Q: What does DFT-PBEsol give for YScGaN3 in P3m1 (-2.25% biaxial strain in the (0001) plane, other dimensions held)?
A: The electron effective mass is 0.33 m_e.

Q: What does optB88-vdW give for rock-salt HfN in Fm-3m?
A: The volume is 11.8 Å³/atom.
Experimentally, it has a volume of 11.53 Å³/atom (diffraction).